When B11 TiAu is calculated with revTPSS, the cell length a is 3.306 angstrom and the c is 6.041 angstrom. Experiment gives TiAu (P4/nmm) a = 3.33 Å (TiCu type (B11), room-temperature phase). When Cs$_2$CdGe$_3$S$_8$ (P2$_1$2$_1$2$_1$, No. 19) (lattice parameters and atomic positions from r2SCAN+rVV10) is calculated with PBE0, the computed smallest direct gap is 4.13 eV. In experiments on it, the band gap is 3.38 eV (orthorhombic). When KBiSe2 (R-3m) (on the r2SCAN+rVV10 structure) is calculated with HISS, the computed smallest direct gap is 2.35 eV. In experiments on KBiSe2 (alloy, Fm-3m), the band gap is 0.84 eV (diffuse reflectance). We ran B3LYP on PtTe (R$\bar{3}$m, No. 166) and found that its formation energy is -0.40 eV/atom.